Calculated properties

* aluminum arsenide: hybrid DFT (HSE06) calculated band gap 2.3 eV [experiment: band gap = 2.2 eV (0 K)]
* PtPdGe2 in No. 26: WC calculated band gap 0.0 eV
* BiCuSeO(100) surface in No. 129, 3.9 Å film: hybrid DFT (HSE06) calculated band gap 1.2 eV [experiment: bulk BiCuSeO (P4/nmm): band gap = 0.82 eV (powder, infrared diffuse reflectance)]
* LiBiSb7InTe14 in No. 6: hybrid DFT (HSE06) calculated band gap 0.0 eV
* Li2Ga, (010)-cut slab, about 9 Å thick: r2SCAN+rVV10 calculated band gap 0.0 eV
* Cd3F2Br4 in No. 139: PBE+D3 calculated band gap 1.8 eV
* GeSi2N4(010) surface in No. 11, 4.5 Å film: DFT (PBE) calculated band gap 0.6 eV
* ordered Sn0.4Ge0.6(100) surface in No. 12, 12.5 Å film, hydrogen-capped: vdW-DF-C09 calculated band gap 0.2 eV
* tetragonal lanthanum vanadate(110) surface in No. 141, 7.9 Å film: hybrid DFT (HSE06) calculated band gap 4.4 eV [experiment: bulk LaVO4 (monoclinic monazite, P21/c): band gap = 3.5 eV (powder)]
* lanthanum lutetium oxide(010) surface in No. 11, 5.6 Å film: HSE06@PBE calculated band gap 3.9 eV [experiment: bulk LaLuO3 (perovskite, Pnma): optical gap = 5.6 eV]
* Sb2SeTe2 in No. 11: HSEsol calculated band gap 0.5 eV [experiment: Sb2SeTe2 (alloy, R-3m): band gap = 0.38 eV (4.2 K, infrared transmission)]
* Mg3Sc in Pm-3m: WC calculated band gap 0.0 eV